Calculated properties

When Ag3NbS4 (P-43m) is calculated with PBEsol, the volume is 26.1 Å³/atom.

When cubic barium zirconate (under 6 GPa pressure) is calculated with SevenNet-0 (machine-learned potential), the lowest optical phonon at the zone centre (negative if imaginary) is 100.1 cm⁻¹.

When Cu2ScGaO4 (P-3m1) is calculated with SevenNet-l3i5+D3(BJ) (machine-learned potential) (remark: without LO-TO splitting), the highest zone-center phonon frequency is 749 cm-1.

When TmP (thulium phosphide) (Fm-3m) is calculated with MACE-MPA-0 (machine-learned potential) (remark: not the ground state), the volume is 21.7 Å³/atom.

When CuSn3O4 (P4mm) is calculated with PBE+D3(BJ), the density of states within about 0.2 eV of the Fermi level is 0.216 states/eV per atom.

When GeSi2N4 (Pm) (-1.2% biaxial strain in the (001) plane) is calculated with PBEsol, the hole mass (harmonic mean over directions) is 1.345 m_e, the energy relative to the unstrained cell is 4.233 meV/atom and the mean in-plane stress, positive in tension is -5.053 GPa.

When ScInAlN3 (P3m1) (+0.5% equibiaxial strain in (0001)) is calculated with PBEsol, the volume is 10.8 Å³/atom.

When Ga2AlP3 (P3m1) is calculated with PBE0@PBE, the calculated smallest direct gap is 2.978 eV.

When SnCl4 (tin tetrachloride) (P2/c) is calculated with SevenNet-l3i5+D3(BJ) (machine-learned potential), the volume is 27.3 Å³/atom.

When BiCl3 (P63/m) is calculated with WC, the hole mass (harmonic mean over directions) is 1.813 m_e.

When AlB3N2As2 (Pmm2) is calculated with HSE06@PBE, the calculated smallest direct gap is 1.703 eV.

We ran SCAN on wurtzite indium antimonide (remark: doubtful: it includes the strain energy of another functional's geometry) and found that its formation energy is -0.16 eV/atom. Experimentally, InSb (cubic, F-43m) has a formation enthalpy of -30.5 kJ/mol, or -0.158 eV/atom (298 K).

We ran PBEsol on In3Al2NAs4 (R3m) and found that its formation energy is -0.14 eV/atom.

We ran MACE-MPA-0 (machine-learned potential) on HfTiO4 (hafnium titanate) (Cmmm) and found that its formation energy is -3.42 eV/atom. In experiments on HfTiO4 (orthorhombic alpha-PbO2 type, disordered, Pbcn), the formation enthalpy is -2034 kJ/mol (powder, 298 K, oxide-melt solution calorimetry with tabulated oxide enthalpies).

When LuMnHg2 (P4/mmm) (-1% biaxial strain in the (100) plane) is calculated with PBEsol, the lattice constant c is 6.746 Å, the density is 13.15 g/cm³, the mean distance to the nearest neighbour is 2.911 Å, the shortest distance from Mn to its first shell of neighbours is 2.860 Å, the longest distance from Mn to its first shell of neighbours is 2.860 Å and the strain normal to the (100) plane is 1.352 %.

We ran PBEsol on trigonal cesium antimony chloride (P321) and found that its formation energy is -1.48 eV/atom.

When PbAl2SnO6 (Imm2) is calculated with MACE-MPA-0+D3(BJ) (machine-learned potential), the volume is 10.9 Å³/atom.

When cubic perovskite cesium lead fluoride is calculated with r2SCAN, the calculated band gap is 3.18 eV.

We ran WC on Ba2CoS2Br2 (I4/mmm) (no spin) (remark: doubtful) and found that its density of states within about 0.4 eV of the Fermi level is 0.841 states/eV per atom.

When NaLaTi2O6 (I-42m) (at 4 GPa) is calculated with PBEsol, the change in volume is -2.085 %.

We ran PBE on NbN (niobium nitride) (P63mc) and found that its formation energy is -0.78 eV/atom. Experimentally, NbN (phase not stated) has a formation enthalpy of -59 kcal/mol, or -1.28 eV/atom (298 K).

When wurtzite zinc sulfide (wurtzite starting geometry) is calculated with revTPSS (remark: doubtful: it includes the strain energy of another functional's geometry), the formation energy is -0.73 eV/atom. Experiment gives ZnS (F-43m) a formation enthalpy of -206.1 kJ/mol.

We ran PBEsol on Mg4CdZnO6 (P2/m) (under 16 GPa pressure) (remark: without LO-TO splitting) and found that its highest zone-center phonon frequency is 672 cm-1.

When La2GeSiO7 (Cm) (cell parameters taken from In2GeSiO7) is calculated with PBEsol, the hole mass (harmonic mean over directions) is 2.218 m_e.

When NaCu3O2 (R-3m) is calculated with PBEsol (remark: without LO-TO splitting), the highest zone-center phonon frequency is 663 cm-1.

We ran PBEsol on a sheet of GaSe (+1.6% uniaxial strain along a shortest lattice vector) and found that its ionization energy is 5.85 eV.

When MgTi2O4 (Fd-3m) (-2.4% biaxial strain in the (001) plane, other dimensions held) is calculated with r2SCAN, the calculated band gap is 0.00 eV.

When delta3-molybdenum mononitride (uniaxially strained by -4.5% along [0001]) is calculated with PET-OMAD-S (machine-learned potential), the energy relative to the unstrained cell is 32.37 meV/atom and the uniaxial stress, positive in tension is -23.44 GPa.

When tetragonal BiOCl (P4/nmm) is calculated with CHGNet 0.3.0+D3(BJ) (machine-learned potential), the elastic constant C11 is 94.33 GPa, the elastic constant C12 is 60.90 GPa, the elastic constant C13 is 37.49 GPa, the elastic constant C33 is 37.20 GPa and the elastic constant C44 is -13.17 GPa.

When Co5PdNi (Cm) (under biaxial strain of +2% in the (001) plane, other dimensions fixed) is calculated with MACE-MPA-0 (machine-learned potential), the energy relative to the unstrained cell is 12.16 meV/atom and the mean in-plane stress, positive in tension is 7.885 GPa.

When AgCu2AuSn2 (I4mm) is calculated with PBEsol, the lattice constant a is 4.114 Å, the lattice constant c is 12.62 Å, the density is 10.41 g/cm³ and the mean distance to the nearest neighbour is 2.670 Å.

When KLaHfTiO6 (F-43m) (under 4 GPa pressure) is calculated with r2SCAN, the lattice constant a is 7.944 Å, the density is 6.630 g/cm³, the mean distance to the nearest neighbour is 2.122 Å, the shortest distance from K to its first shell of neighbours is 2.809 Å, the longest distance from K to its first shell of neighbours is 2.809 Å and the change in volume is -1.987 %.